crystal  symmetry  case  method  remark  result  observed
Na2FCl  #123  -  PET-MAD-S 1.6 (machine-learned potential)  -  formation energy -2.4 eV/atom  -
Pb2CoZnS4  #123  under 3 GPa  DFT (r2SCAN)  -  density of states within about 0.2 eV of the Fermi level 0.357 states/eV per atom; spin polarisation near the Fermi level -61.45 %; largest spin moment on one atom 1.539 μB  -
chromium diselenide  #205  -  r²SCAN+rVV10  -  density of states within about 0.4 eV of the Fermi level 0.356 states/eV per atom; spin polarisation near the Fermi level 16.79 %; largest spin moment on one atom 2.909 μB; energy relative to the octahedral (1T) structure 43.55 meV/atom  -
NaAg4Br5  C2/m  +1.6% biaxial strain in the (001) plane  GFN1-xTB (tight binding)  -  electron effective mass 0.52 m_e  -
Cu2InGaO4  P-6m2  -  LDA+U  -  computed band gap 0.5 eV  -
Ga2In2AsSb3  #6  -  PET-OMat-S+D3(BJ) (machine-learned potential)  -  formation energy -0.1 eV/atom  -
orthorhombic barium orthosilicate  -  -  PET-OMAD-S (machine-learned potential)  -  volume 16 Å³/atom  volume 15.84 Å³/atom (diffraction)
W3Ru  #223  -  DFT (PBE)  -  density of states within about 0.2 eV of the Fermi level 1.064 states/eV per atom  -
NbPtSi2  #123  -  DFT (LDA)  -  density of states within about 0.4 eV of the Fermi level 0.524 states/eV per atom  -
PZO  #38  uniaxial [010] strain of -0.75%  PET-OMat-S (machine-learned potential)  without LO-TO splitting  highest zone-center phonon 541 cm-1  -
Mg8S4Se3Te  #156  ε_biax = +0.75% in the (0001) plane  DFT (r2SCAN)  -  computed band gap 2.0 eV  -
MnGaAlTe4  -  nanosheet  DFT (PBEsol)  -  magnetic moment 0.6 μB/atom  -
ordered Ta0.6Nb0.4C  #12  ε_biax = -1% in the (001) plane  DFT (PBEsol)  -  density of states within about 0.2 eV of the Fermi level 0.322 states/eV per atom; energy relative to the unstrained cell 5.217 meV/atom; mean in-plane stress, positive in tension -7.572 GPa  -
covellite copper monosulfide  -  uniaxial [0001] strain of +3.6%  DFT (PBEsol)  -  computed band gap 0.0 eV  -
magnesium arsenide  #224  -  HSE03  -  computed smallest direct gap 1.361 eV  Mg3As2 (cubic, Ia-3): band gap 2.6 eV
AuCu2Sn  Amm2  +1% biaxial strain in the (001) plane  DFT (PBE)  -  density of states within about 0.2 eV of the Fermi level 0.288 states/eV per atom; energy relative to the unstrained cell 0.103 meV/atom; mean in-plane stress, positive in tension 0.425 GPa  -
ordered Ge0.5Si0.5C  #160  ε_biax = -0.5% in the (11-20) plane  PBE0@PBE  -  computed smallest direct gap 4.296 eV  -
CoAu2Cu  #12  -  revPBE  doubtful: it includes the strain energy of another functional's geometry  formation energy 0.3 eV/atom  -
Cd3Mg3S4Se2  #156  -  PET-OMAD-S (machine-learned potential)  -  volume 25 Å³/atom  -
Bi2FeAlO6  C2/m  -  LDA+U  doubtful  largest spin moment on one atom 4.153 μB  -
PdPtGeSi  #6  +1.5% biaxial strain in (001), no Poisson relaxation  rVV10  -  computed band gap 0.0 eV  -
In2Fe4O9  #55  -  PBE+U  -  formation energy -1.5 eV/atom  -
TaWS4  P-3m1  -  DFT (LDA)  doubtful: it includes the strain energy of another functional's geometry  formation energy -1.1 eV/atom  -
ordered Sn0.5Si0.125Ge0.375  #8  ε_biax = +3% in the (001) plane  PW91  -  density of states within about 0.2 eV of the Fermi level 0.132 states/eV per atom; energy relative to the unstrained cell 14.05 meV/atom; mean in-plane stress, positive in tension 2.420 GPa  -
InGaSSe  #187  -  DFT (LDA)  without LO-TO splitting  highest zone-center phonon 325 cm-1  -
ordered Cd0.5Zn0.5Se  #156  -  DFT (PBEsol)  -  hole mass (harmonic mean over directions) 0.196 m_e  -
Ti4NiCu3Al4  #6  ε_biax = +1.5% in the (001) plane  DFT (LDA)  -  density of states within about 0.4 eV of the Fermi level 1.085 states/eV per atom; spin polarisation near the Fermi level 1.32 %; largest spin moment on one atom 0.453 μB  -
ZnSnO2  #99  -  DFT (LDA)  -  computed smallest direct gap 1.788 eV  -
Li2AuGa  #216  -  DFT (PBE)  -  volume 15 Å³/atom  volume 14.81 Å³/atom (diffraction)
cotunnite-type CaH2  Pnma  -  DFT (PBEsol)  -  hole mass (harmonic mean over directions) 1.698 m_e  -
hafnium germanate  #47  under 5 GPa  rSCAN  -  electron effective mass 0.32 m_e  -
Ba2FeNbO6  P4/mmm  -1% biaxial strain in the (110) plane  r²SCAN+rVV10  not the ground state  magnetic moment 0.5 μB/atom  -